Calculations on neutral scandium on the yttrium site in tetragonal YScTe in P4/nmm (simulation box of 24 atoms) with r²SCAN+SOC yield an average DOS within approximately ±0.4 eV of the Fermi level of 0.813 states/eV per atom. With PBEsol, we obtain for Li2GeZrSe4 in P2/m a heat of formation of -1.06 eV per atom. With LAK, we obtain for substitutional arsenic on the magnesium site in tetragonal MgAl2O4 in I41/amd (sublattice concentration 1/4) a total spin moment m_s of the cell of 1 μ_B and a largest atomic spin magnetic moment of 0.412 μ_B. Calculations on the (1 0 0) face of orthorhombic Ta2SnSe4 in Imm2 (thickness t = 8.5 Å) with r2SCAN yield a mean nearest-neighbor separation of 2.588 angstrom, a film thickness t from the outermost nuclear positions of 7.591 angstrom and a minimum distance between any two atoms of 2.488 angstrom. With PBEsol, we obtain for rhombohedral Ge2Te3 in R-3m a volume per atom of 26.1 Å³/atom. With r2SCAN, we obtain for neutral hydrogen at an interstitial site in hexagonal IrB in P63/mmc (simulation box of 32 atoms) a max. displacement of host atoms of 0.053 angstrom. Experiment gives undoped NiWO4 (monoclinic wolframite, P2/c) a band gap of 3.0 eV (powder, 300 K, optical absorption). Calculations on substitutional aluminum on the nickel site in wolframite NiWO4 (sublattice concentration 1/4) with AK13 (remark: not the ground state) yield a calculated width of the largest electronic gap close to E_F of 1.400 eV and a calculated energy gap between occupied and unoccupied states of 0.000 eV. Calculations on the (1 0 0) face of monoclinic Zn2Ga2Al3 in C2/m (thickness t = 17.1 Å) with r2SCAN yield a mean nearest-neighbor separation of 2.694 angstrom, a film thickness t from the outermost nuclear positions of 16.34 angstrom and a minimum distance between any two atoms of 2.659 angstrom.